Computed values

According to HSE06 hybrid DFT, trigonal AlBN2 (space group P3m1) (under -1.6% of biaxial strain in the (0001) plane) has a calculated widest gap near the Fermi level of 5.249 eV and a calculated gap between filled and empty levels of 5.249 eV.
At the DFT (PBE) level, a Ge-on-B substitution in tetragonal boron phosphide (space group I-4m2) (under +1.5% of biaxial strain in the (001) plane, 1 in 16) shows a calculated widest gap near the Fermi level of 0.793 eV and a calculated gap between filled and empty levels of 0.000 eV. In experiments on undoped BP (F-43m), the band gap is 2.0 eV (300 K).
According to HSE06 hybrid DFT, orthorhombic Ge2Si (space group Imma) has a calculated widest gap near the Fermi level of 0.985 eV and a calculated gap between filled and empty levels of 0.985 eV.
According to revTPSS, B1 magnesia has a calculated widest gap near the Fermi level of 5.131 eV and a calculated gap between filled and empty levels of 5.131 eV. In the lab, it shows a band gap of 7.8 eV (magnesia).
At the HSE06 hybrid DFT level, an In-on-Mg substitution (next to 1 Se and 3 Te) in hexagonal Mg3SeTe2 (space group P6_3mc) (1 in 18) shows a calculated widest gap near the Fermi level of 1.826 eV, a calculated gap between filled and empty levels of 0.315 eV, a net spin moment of the cell of 0.986 μB and a largest spin moment on one atom of 0.253 μB.
According to HSE06@PBE, a neutral Sn-on-Cd antisite defect in monoclinic cadmium metastannate (space group C2/m) (30-atom cell) (remark: doubtful) has a calculated widest gap near the Fermi level of 1.422 eV. In experiments on undoped CdSnO3 (Pnma), the band gap is 3.0 eV (powder).
At the r2SCANh level, SnSi7C8 (space group Cm) shows a calculated widest gap near the Fermi level of 2.573 eV and a calculated gap between filled and empty levels of 2.573 eV.
According to PW91, a Zn-on-Al substitution in trigonal ordered Ga0.5Al0.5N (space group P3m1) (25% Zn) has a calculated widest gap near the Fermi level of 2.664 eV and a calculated gap between filled and empty levels of 0.000 eV.
According to mBJ, O substituting for N (next to 3 Ga and 3 Sc) in YScGaN3 (space group P3m1) (1 in 12) has a calculated widest gap near the Fermi level of 1.729 eV and a calculated gap between filled and empty levels of 0.000 eV.
According to DFT (PBE), a Br-on-Te substitution (6-fold site) in a sheet of antimony(III) telluride (8.33% Br) (remark: doubtful: the moment doesn't fit the electron count, so bands are partly filled on this k-mesh) has a calculated widest gap near the Fermi level of 0.367 eV and a calculated gap between filled and empty levels of 0.000 eV.
According to HSE06@PBE, a neutral Se self-interstitial in orthorhombic RuSeTe (space group Pmn2_1) (24-atom cell) has a calculated widest gap near the Fermi level of 0.819 eV and a calculated gap between filled and empty levels of 0.819 eV.
At the WC level, diamond cubic silicon (space group Fd-3m) shows a calculated widest gap near the Fermi level of 0.518 eV and a calculated gap between filled and empty levels of 0.518 eV. When Si (Fd-3m) is measured, the band gap is 1.1 eV (crystalline).
According to B3LYP, a neutral Te vacancy (site 2 of 2) in monoclinic Mo4S3Se3Te2 (space group Pm) (24-atom cell) has a calculated widest gap near the Fermi level of 1.127 eV and a calculated gap between filled and empty levels of 1.127 eV.
According to HSE06 hybrid DFT, tetragonal ReSTe (space group I-4m2) has a calculated widest gap near the Fermi level of 0.542 eV and a calculated gap between filled and empty levels of 0.542 eV.
According to HSE06@PBE, a N-on-O substitution (site 5 of 5) in monoclinic silicon dioxide (space group C2) (12.5% N) has a calculated widest gap near the Fermi level of 3.884 eV, a calculated gap between filled and empty levels of 2.566 eV, a net spin moment of the cell of 1 μB and a largest spin moment on one atom of 0.286 μB. Experiment gives undoped SiO2 (hexagonal, P3121) a band gap of 8.9 eV (direct).
According to HSE06 hybrid DFT, a neutral N interstitial in GeSi5N8 (space group Pm) (28-atom cell) (remark: doubtful) has a calculated widest gap near the Fermi level of 2.894 eV.
According to RPBE, an Ag-on-Mg substitution in trigonal MgZn2O3 (space group P-3m1) (under +3% of biaxial strain in the (0001) plane ({111} on the underlying cubic axes), 1 in 4) has a calculated widest gap near the Fermi level of 0.650 eV and a calculated gap between filled and empty levels of 0.000 eV. As measured, MgZn2O3 (alloy, P63mc) has a band gap of 3.99 eV (film, optical transmission).
At the r2SCAN meta-GGA level, a neutral Mg vacancy in gamma-MgH2 (space group Pbcn) (24-atom cell) shows a calculated widest gap near the Fermi level of 3.488 eV and a calculated gap between filled and empty levels of 3.488 eV.
At the r2SCAN meta-GGA level, HfGeO4 (space group I41/a) shows a calculated widest gap near the Fermi level of 5.021 eV and a calculated gap between filled and empty levels of 5.021 eV.
At the DFT (PBEsol) level, a neutral O vacancy (4-fold site) in tetragonal ordered Hf0.75Ti0.25O2 (space group I-42m) (24-atom cell) shows a calculated widest gap near the Fermi level of 2.602 eV and a calculated gap between filled and empty levels of 0.448 eV.
According to revPBE, a N-on-O substitution (site 6 of 8) in monoclinic Zr2TiGeO8 (space group Cm) (12.5% N) has a calculated widest gap near the Fermi level of 2.050 eV and a calculated gap between filled and empty levels of 0.265 eV.
At the HSE06@PBE level, InGa3Se3S (space group P3m1) shows a calculated widest gap near the Fermi level of 1.388 eV and a calculated gap between filled and empty levels of 1.388 eV.
At the HSEsol level, Ag substituting for Zn in Mg3ZnO4 (space group Pm-3m) (1 in 4) shows a calculated widest gap near the Fermi level of 2.707 eV and a calculated gap between filled and empty levels of 0.000 eV.
According to HSE06@PBE, cubic K2TaNbO6 (space group Fm-3m) has a calculated widest gap near the Fermi level of 3.645 eV and a calculated gap between filled and empty levels of 3.645 eV. Measurements on KTa0.5Nb0.5O3 (alloy) find a band gap of 3.6 eV.